Simulation summary

- monoclinic Bi$_{5}$Ga$_{2}$Ba$_{5}$ (C2/m, No. 12), (110) surface, 9.0 Å thick film: DFT-PBEsol density of states within about 0.2 eV of the Fermi energy 0.353 states/eV per atom
- orthorhombic Pb$_{3}$SrSb$_{2}$O (Imm2, No. 44): SevenNet-0 (machine-learned potential) (remark: doubtful: it relaxed to a cell whose proportions differ from the given one's by over 8%) highest phonon frequency at q = 0 for the cell used in the calculation 280.2 1/cm, Sr$_{4}$Sb$_{2}$O–Pb$_{4}$Sb$_{2}$O mixing energy (I4mm endmembers as reference) -72.40 meV/atom
- tetragonal MnMgSi (P4/nmm, No. 129), (100) surface, 3.8 Å thick film: PBEsol+SOC magnetic moment per atom 0.94 Bohr magnetons per atom
- tetragonal AuK$_{2}$Br$_{4}$ (P4/mmm, No. 123): OFR2 density of states within about 0.4 eV of the Fermi energy 0.315 states/eV per atom
- LaAlWO6 (P312), (11-20) surface, 10.1 Å film: DFT (r2SCAN) IP 7.26 eV
- tetragonal Ni$_{4}$YSb$_{2}$ (P4$_{2}$/mnm, No. 136): HISS+SOC density of states within about 0.4 eV of the Fermi energy 0.456 states/eV per atom
- cubic antiperovskite Ca3GeO (Pm-3m): DFT (r2SCAN) a 4.715 Å, calculated density 3.308 g cm⁻³, average distance from each atom to its closest neighbor 2.553 Å, mean interatomic distance between germanium and its 12 nearest neighbouring atoms 3.334 Å [lab value: a = 4.728 Å (diffraction)]
- monoclinic ordered Pt$_{2}$AgSe$_{3.5}$S$_{0.5}$ (C2, No. 5), pair in the close arrangement: DFT (r2SCAN) shortest S–S distance 3.191 Å
- InGaAl2P2Sb2 (Cm), (010) surface, 4.1 Å film: DFT (r2SCAN) average distance from each atom to its closest neighbor 2.402 Å, geometric slab thickness excluding atomic radii 3.768 Å, shortest nearest-neighbor distance 2.288 Å
- ZrSn3O8 (Immm): rigid-ion Morse (force field) mean atomic volume 12.2 A^3/atom
- tetragonal ordered Ta$_{0.5}$Nb$_{0.5}$W$_{3}$ (P4/mmm, No. 123): HSE12s density of states within about 0.4 eV of the Fermi energy 0.344 states/eV per atom
- tetragonal Pd$_{3}$Pt$_{12}$V (P4/mmm, No. 123), Au substitutional on Pt ($\mathrm{Au_{Pt}}$) (site 3 of 5), doped with 8.33% gold: DFT (r2SCAN) density of states within about 0.4 eV of the Fermi energy 1.268 states/eV per atom